Computed values

At the DFT (PBEsol) level, K3YLu2Te6 in C2/m (remark: doubtful) shows an electron band mass of 0.44 m_0.

According to SevenNet-l3i5 (machine-learned potential), Sc2In2S (scandium indium sulfide) in R-3m has an E_f of -0.92 eV atom⁻¹.

Experiment gives unstrained Co3W (P63/mmc) a volume of 11.69 Å³/atom (diffraction). According to hybrid DFT (HSE06), χ-Co3W (-3% biaxial strain in the (0001) plane) (remark: doubtful) has a cell volume per atom of 11.0 Å³ per atom.

Experimentally, SeO2 (P42/mbc) has a volume of 14.75 Å³/atom (286 K, diffraction). According to PET-OMat-S+D3(BJ) (machine-learned potential), SeO2 in Pmc21 has a cell volume per atom of 14.6 Å³ per atom.